Calculated properties

Ag1 In1 Te2 (R-3m, no. 166) was studied in PET-OMat-S (machine-learned potential), where its E_f equals -0.19 eV/atom. As measured, Ag1 In1 Te2 (I-42d) has a formation enthalpy of -115 kJ/mol, or -0.298 eV per atom (at 298 K, by electromotive force measurements).